Formula  Space group  System  Theory  Result  lab value
Li2TaNbO6 (lithium tantalum niobium oxide)  R3  -  PW91  volume per atom 11 Å³/atom  -
LiC (lithium carbide)  Immm  neutral missing Li atom, 32-atom supercell, C-rich conditions  SevenNet-0+D3(BJ) (machine-learned potential)  formation enthalpy 2.8 eV  -
2H-WTe2  P63/mmc  sheet, 2 layers  rev-vdW-DF2  IP 4.9 eV  -
CrB-type niobium monoboride  Cmcm  -  DFT (PBE)  volume per atom 11 Å³/atom  volume 11.39 Å³/atom (diffraction)